DFT results

| Crystal | Symmetry | Case | observed | Method | Remark | Result |
|---|---|---|---|---|---|---|
| rhombohedral GaCrCa3O6 | R-3c | - | - | PBE+U | - | cell volume per atom 12.1 A^3/atom |
| tetragonal TiZrSrBaO6 | P4/n | - | - | DFT-PBE | doubtful: it includes the strain energy of another functional's geometry | heat of formation -3.17 eV per atom |
| tetragonal SnSi2Ge3 | I-4m2 | - | - | DFT-PBE | doubtful: the gap is so narrow that the bands may be inverted | direction-averaged hole mass mh (harmonic mean) 0.081 m_0 |
| cubic WTi | Pm-3m | - | - | RPBE | - | electronic DOS in a window of about ±0.2 eV centered on the Fermi energy 1.725 states/eV per atom; average Fermi velocity 4.333 10⁵ m/s |
| orthorhombic Zn2CdTe3 | C2221 | - | - | bond-order (force field) | without LO-TO splitting | highest Γ-point phonon frequency 239 cm^-1 |
| monoclinic CuC5N3H4S | P21 | pressure: 2 GPa | CuC5N3H4S (P21) at ambient pressure: volume = 12.08 Å³/atom (293 K, diffraction) | PBE+D3(BJ) | - | cell volume per atom 10.4 A^3/atom |
| tin(II) sulfide | - | two-dimensional crystal, uniaxially strained by +3.2% along a shortest lattice vector | - | DFT (LDA) | without LO-TO splitting | highest Γ-point phonon frequency 301 cm^-1 |
| trigonal Zr2HfS6 | P-3m1 | - | - | MACE-MPA-0 (machine-learned potential) | - | cell volume per atom 18.4 A^3/atom |
| Tl2As2SnS6 | P-3 | +1.5% uniaxial strain along [0001], other dimensions held | unstrained Tl2As2SnS6 (P-3): band gap = 1.68 eV (powder, diffuse reflectance) | DFT-r2SCAN | - | computed E_gap 1.28 eV |
| rock-salt VN | Fm-3m | on the lattice of TiN | VN (cubic, Fm-3m): C44 = 132 GPa (epitaxial single-crystal film on MgO(001), 2.6 um thick, SAW velocity directional variation) | revPBE | doubtful: the cell's symmetry or starting geometry may have kept it from a lower structure | C44 114.5 GPa |
| rhombohedral Mg2AsH | R-3m | pressure: 10 GPa | - | DFT-PBEsol | doubtful | electronic DOS in a window of about ±0.2 eV centered on the Fermi energy 0.036 states/eV per atom |
| monoclinic Sn2Ge2SeTe3 | Cm | -2% uniaxial strain parallel to [001] | - | DFT-PBEsol | doubtful: the gap is so narrow that the bands may be inverted | direction-averaged hole mass mh (harmonic mean) 0.263 m_0 |